When Zr3S2Se4 (space group C2/m) is calculated with r²SCAN+D3(BJ)-ATM, the m_h* (harmonic average over directions) is 0.614 m_e.
We ran WC on a sheet of KGaSSe and found that its electronic density of states near the Fermi level (within about 0.2 eV) is 1.392 states/eV per atom.
We ran PET-OMAD-S (machine-learned potential) on PbSi5Ge6 (space group No. 156) and found that its volume per atom is 22.7 Å³/atom.
When 2H-GaP is calculated with DFT (PBEsol), the crystallographic density D_x is 4.160 g/cc, the ⟨d_NN⟩ is 2.352 Å, the a is 3.833 Å, the unit-cell edge length c is 6.318 Å and the average nearest-neighbor distance at the 4-coordinate P site is 2.355 Å. In experiments on GaP (P63mc), a = 3.839, c = 6.34 Å (nanostructure, powder X-ray diffraction). In experiments on GaP (cubic -43m, F-43m), the density is 4130 kg/m³.
We ran GLLB-SC on Mg2ZnCl6 (magnesium zinc chloride) (space group No. 12) (remark: doubtful) and found that its m_h* (harmonic average over directions) is 2.425 m_e.
When a 2D form of Ga2TeSe (+2% uniaxial strain in its plane, at right angles to a shortest lattice vector, other dimensions held) is calculated with DFT (PBEsol) (remark: without LO-TO splitting), the ω_max(Γ) is 293 cm^-1.
When full-Heusler Co2FeAl is calculated with DFT-LDA, the average electron speed at the Fermi level is 5.918 10⁵ m/s and the largest local magnetic moment (spin contribution) is 2.829 Bohr magnetons. When CoFe0.5Al0.5 (Pm-3m) is measured, the ordered moment is 2.68 μB (film, 10 nm, for Fe, 300 K, XMCD sum rules).
We ran DFT (PBE) on Tb2FeB2 (terbium iron boride) (space group No. 36) and found that its formation energy is -0.13 eV atom⁻¹.
We ran DFT (PBEsol) on ScTaO4 (scandium tantalum oxide) (space group No. 115) (remark: doubtful: it includes the strain energy of another functional's geometry) and found that its formation energy is -3.16 eV atom⁻¹.
We ran DFT (PBE) on intermetallic TaNiGa2 (space group No. 139) and found that its formation energy is 0.03 eV atom⁻¹.
When Cd2SSe (space group No. 166) is calculated with optB88-vdW (remark: doubtful), the electronic density of states near the Fermi level (within about 0.2 eV) is 0.120 states/eV per atom.
When intermetallic GdYPt2Sn2 (space group No. 160) is calculated with PET-OMat-S (machine-learned potential), the volume per atom is 24.9 Å³/atom.
We ran PBE+D3(BJ) on SiSe2 (space group No. 205) and found that its formation energy is -0.05 eV atom⁻¹. In experiments on SiSe2 (Ibam), the formation enthalpy is -180 kJ/mol (298 K, thermochemical tables).
We ran PBE+U on TlFeHf2F11 (thallium iron hafnium fluoride) (space group No. 12) and found that its net magnetization is 0.27 μB/atom.
We ran PET-OMat-S (machine-learned potential) on Pb5Ge11 (lead germanide) (space group No. 156) (remark: without LO-TO splitting) and found that its ω_max(Γ) is 229 cm^-1.
We ran r2SCAN meta-GGA on VRu2TaO8 (vanadium ruthenium tantalum oxide) (space group No. 35) and found that its formation energy is -2.10 eV atom⁻¹.